Simulation summary

LDA predicts that VNbC (P2/m) has an electronic DOS in a window of about ±0.2 eV centered on the Fermi energy of 0.414 states/eV per atom.
PBE gives FeI3O9 (P63) (under uniaxial strain of +2.4% in the [0001] direction, other dimensions fixed) (remark: not the ground state; doubtful) a net magnetic moment μ of 0.38 μB per atom.
PBE predicts that InAl3Sb4 (Pmm2) (under biaxial strain of -2.25% in the (100) plane) has a lattice constant a of 4.550 Å, a unit-cell parameter b of 8.755 Å, a cell length c of 6.167 Å, a volumetric mass density of 4.615 g/cm³, an average nearest-neighbor distance of 2.679 Å and a minimum distance from In to its nearest neighbors of 2.812 Å.
SevenNet-0 (machine-learned potential) predicts that Cu2InAlO4 (P-3m1) has a lowest zone-center optical phonon frequency (negative if imaginary) of 41.44 1/cm.
PBEsol predicts that Ba4As3 (I-43d) (remark: doubtful) has an electronic DOS in a window of about ±0.4 eV centered on the Fermi energy of 0.652 states/eV per atom.
PBEsol predicts that half-Heusler MnPtSn (F-43m) has an enthalpy of formation of -0.27 eV per atom.
r²SCAN predicts that GeSn2N4 (Pm) (remark: doubtful: it includes the strain energy of another functional's geometry) has an enthalpy of formation of 0.14 eV per atom.
SCAN predicts that L10 AuAg (under uniaxial strain of -1.5% in the [100] direction) has a computed band-gap energy of 0.00 eV.
HSE06@PBE gives GaAlN2 (P3m1) (+4.5% shear deformation between [0001] and [1-100]) a computed Eg (direct) of 3.792 eV.
PBE predicts that HfZrGe2Se8 (P2) has an enthalpy of formation of -0.61 eV per atom.
MACE-MPA-0 (machine-learned potential) gives Lu2YAlO6 (I4/m) (remark: without LO-TO splitting) a highest-frequency Γ mode without LO–TO splitting of 821 1/cm.
GLLB-SC predicts that Ge5Si11 (Pm) has a CBM effective mass of 0.27 m_0.
PBEsol gives GaBP2 (P3m1) a cell volume per atom of 15.6 Å3/atom.
PBEsol predicts that Sr2BiNbO6 (P4/mmm) (on the lattice of Sr2InNbO6) has an average nearest-neighbor distance of 2.157 Å and an average distance from the Bi site to its 6 nearest neighbors of 2.096 Å.
PBE gives InScAl2N4 (P3m1) (at 6 GPa) (remark: without LO-TO splitting) a highest-frequency Γ mode without LO–TO splitting of 767 1/cm.
PBE predicts that Fe6Co5Ni (Pmmm) (+1.6% uniaxial strain along [010]) has a computed band-gap energy of 0.00 eV.
r²SCAN predicts that ZrSiO4 (I-4m2) (remark: doubtful) has a directional harmonic mean hole mass ⟨1/mh*⟩⁻¹ of 4.828 m_0.
PBE predicts that InAl2Sb3 (Cm) (50% unlike-species pairs, Cm ordering) has a cell volume per atom of 32.1 Å3/atom.
GFN1-xTB (tight binding) predicts that WSSe (P-3m1) has a cell volume per atom of 17.9 Å3/atom.
PBE gives CsPbSnI5 (Fmmm) a directional harmonic mean hole mass ⟨1/mh*⟩⁻¹ of 1.875 m_0.
PBEsol predicts that In2AlAs2Sb (P3m1) has a bulk modulus B of 54 GPa.
MACE-MPA-0 (machine-learned potential) predicts that Sc2TiAlO6 (P4/mmm) has a cell volume per atom of 10.7 Å3/atom.
LDA gives fcc Cu a cell volume per atom of 10.9 Å3/atom. As measured, it has a volume of 11.58 Å³/atom (diffraction).
MACE-MPA-0 (machine-learned potential) gives BaTaO3 (Pm-3m) a longitudinal wave velocity of the polycrystalline aggregate of 5.480 km s⁻¹, a S-wave velocity of the polycrystalline material of 2.894 km s⁻¹ and a θD from elastic constants of 398.4 K.
PBE predicts that vysotskite (PdS) (P = 3 GPa) has a cell volume per atom of 17.2 Å3/atom. Experimentally, PdS (P42/m) at ambient pressure has a volume of 17.07 Å³/atom (diffraction).
PBE+D3(BJ) predicts that PdNb2S3Se3 (Cm) (under uniaxial strain of +0.8% in the [010] direction) has a lattice constant a of 11.97 Å, a unit-cell parameter b of 3.305 Å, a cell length c of 10.05 Å, a volumetric mass density of 5.789 g/cm³, an average nearest-neighbor distance of 2.460 Å and a minimum distance from Se to its nearest neighbors of 2.451 Å.
LDA predicts that double perovskite Rb2AgSbCl6 (under biaxial strain of -1.2% in the (111) plane) has a CBM effective mass of 0.35 m_0.
SCAN gives Ag (Fm-3m) a cell volume per atom of 17.1 Å3/atom. In the lab, it shows a volume of 17.06 Å³/atom (diffraction).
GW (G0W0@PBE) predicts that Zr3GeO8 (Immm) (+2% uniaxial strain along [010]) has a computed Eg (direct) of 3.447 eV.
MS2 gives rock-salt CrN (Fm-3m) (remark: not the ground state) a net magnetic moment μ of 1.38 μB per atom.
PBE predicts that Si3N4 (Fd-3m) (on the lattice of Ge3N4) (remark: without LO-TO splitting) has a highest-frequency Γ mode without LO–TO splitting of 706 1/cm. In the lab, unstrained Si3N4 (P63/m) shows a highest zone-centre phonon of 1047 cm⁻¹ (Raman).
TPSS gives Pd5CoSi2Ge (Amm2) an electronic DOS in a window of about ±0.2 eV centered on the Fermi energy of 0.441 states/eV per atom.